{"formula": "Hf6NiTe2", "sg": "P-62m", "xc": "DFT-r2SCAN", "net magnetization [μ_B/atom]": 0.00}
{"formula": "NaLiHgS2 (sodium lithium mercury sulfide)", "sg": "P3m1, trigonal", "xc": "DD-RSH-CAM with spin-orbit coupling", "calculated band-gap energy [eV]": 2.23}
{"formula": "Na3CaTc4O12 (sodium calcium technetium oxide)", "sg": "P-42m, tetragonal", "case": "double counting: following, kelvin: 600", "xc": "PBEsol+DMFT at 600 K", "proportion of states on the magnetic ions at the poorer edge of the DMFT band gap, defined as 0 if the gap is absent or set by a broad band [%]": 0.0}
{"formula": "Y-Ru-Cu-Ag compound Y12Ru2Cu3Ag2", "sg": "Imm2, orthorhombic", "case": "ISPIN = 1", "xc": "DFT-r2SCAN", "mean atomic volume [Å3/atom]": 25.3}
{"formula": "FeOsO4 (iron osmium oxide)", "sg": "I41md, tetragonal", "xc": "r²SCAN+U", "lowest energy among non-FM spin configurations, referenced to FM [meV per magnetic atom]": -110}
{"formula": "GeCH6", "sg": "Cmc21, orthorhombic", "xc": "r²SCAN+D4", "lattice energy [kJ mol⁻¹]": 24.9}
{"formula": "olivine-type Mn2SiSe4", "xc": "r²SCAN+rVV10", "maximum altermagnetic splitting ΔE_max [eV]": 0.14, "average altermagnetic spin splitting [eV]": 0.016, "energy gain of the most stable altermagnetic configuration over the lowest non-altermagnetic one [meV per magnetic atom]": 5.1}
{"formula": "Pb2ZnF6 (lead zinc fluoride)", "sg": "Aea2, orthorhombic", "xc": "DFT-HSE06", "calculated band-gap energy [eV]": 5.94}
{"formula": "Ni3CoO4 (nickel cobalt oxide)", "sg": "R-3m, rhombohedral", "xc": "DFT-r2SCAN", "incompressibility [GPa]": 213}
{"formula": "Rb2MnF5 (rubidium manganese fluoride)", "sg": "P4/mmm, tetragonal", "xc": "DFT-r2SCAN", "largest atomic magnetic moment [Bohr magnetons]": 3.23, "μ_0M_s [T]": 0.00, "lowest energy among non-FM spin configurations, referenced to FM [meV per magnetic atom]": -58, "experiment": "ordered moment = 3.3 μB (for Mn, give or take 0.1, by neutron diffraction, on a powder)"}
{"formula": "Cu3Co3O8 (copper cobalt oxide)", "sg": "P-4m2, tetragonal", "xc": "DFT-r2SCAN", "calculated band-gap energy [eV]": 0.00}
{"formula": "LiSrScF6 (lithium strontium scandium fluoride)", "sg": "P-31c, trigonal", "xc": "DFT-r2SCAN", "calculated band-gap energy [eV]": 7.99}
{"formula": "K2LiAl3F12 (potassium lithium aluminum fluoride)", "sg": "R-3m, rhombohedral", "xc": "DFT-HSE06", "calculated band-gap energy [eV]": 8.97}
{"formula": "Lu2Se3", "sg": "Fddd", "xc": "DFT-r2SCAN", "incompressibility [GPa]": 48}
{"formula": "Mn-Rh-Pd-Au compound Mn4Rh2PdAu", "sg": "Immm, orthorhombic", "xc": "DFT-r2SCAN", "net magnetization [μ_B/atom]": 0.00}
{"formula": "K2PtTe2 (potassium platinum telluride)", "sg": "Immm, orthorhombic", "xc": "rev-vdW-DF2", "theoretical density [g/cc]": 5.48, "energy above the convex hull of competing phases [meV per atom]": -43}